How well do first-principles methods describe dyscrasite (Ag3Sb) (Pmm2)?

Formation energy
- experiment: 1.13 kJ/mol, or 0.002928 eV/atom (formation enthalpy, powder, EMF of galvanic cells against temperature)
- experiment: 0.841 kJ/mol, or 0.002179 eV/atom (formation enthalpy, 298.15 K, solid-state galvanic cell)
- calculated, r²SCAN: 0.115 eV/atom
- calculated, DFT-LDA: 0.1 eV/atom
- calculated, GGA-PBEsol: 0.068 eV/atom
- calculated, PET-OMAD-S (machine-learned potential): 0.078 eV/atom
- calculated, PET-OMat-S (machine-learned potential): 0.063 eV/atom
- calculated, AM05: 0.057 eV/atom
- calculated, MACE-MPA-0 (machine-learned potential): 0.064 eV/atom
- calculated, GGA-PBE: 0.076 eV/atom
- calculated, PET-MAD-S 1.6 (machine-learned potential): 0.116 eV/atom